Computed values

cubic perovskite potassium manganese fluoride
functional: revPBE+D3
elastic constant C33: 97.6 GPa
elastic constant C44: 23.6 GPa
elastic constant C66: 23.6 GPa
experiment: C44 25.6 GPa (cubic, single crystal, Brillouin scattering)

Bi2CdS4 (C2/m, no. 12), lattice parameters and atomic positions from r2SCAN+rVV10
functional: DD-RSH-CAM with spin-orbit coupling
calculated least direct gap: 1.76 eV

FeGe(OH)6 (P1)
functional: MS2
bulk modulus: 105 GPa
experiment: FeGe(OH)6 (tetragonal stottite, P42/n): bulk modulus 78.4 GPa (single crystal, 300 K, high-pressure single-crystal X-ray diffraction)

1T-zirconium disulfide (P-3m1, no. 164)
functional: DFT-PBEsol
volume: 22 Å³/atom

Li2Mo2O5(SeO3)2 (Pmn21, no. 31), based on the r2SCAN crystal structure
functional: G₀W₀@r²SCAN
calculated band gap: 4.7 eV

chalcopyrite copper gallium telluride
functional: revPBE+D3
bulk modulus: 57 GPa
experiment: bulk modulus 44 GPa (chalcopyrite)

Sr5Nb4O15 (P-3c1, no. 165)
functional: DFT-HSE06
calculated band gap: 4.5 eV
experiment: optical gap 4.04 eV (at an unstated temperature, from the onset of diffuse reflectance, on a powder)

PrPt2 (Fd-3m, no. 227)
functional: r²SCAN+rVV10, corrected for spin-orbit coupling
formation energy: -1.1 eV/atom